Simulation summary

- K<sub>2</sub>S<sub>3</sub> [Cmc2<sub>1</sub>, no. 36]: r²SCAN+rVV10 volume 26 Å³ per atom [experiment: volume = 27.08 Å³/atom (diffraction)]
- TeO2 [Pmc21]: r²SCAN+rVV10 volume 15 Å³ per atom [experiment: TeO2 (P41212): volume = 14.66 Å³/atom (diffraction)]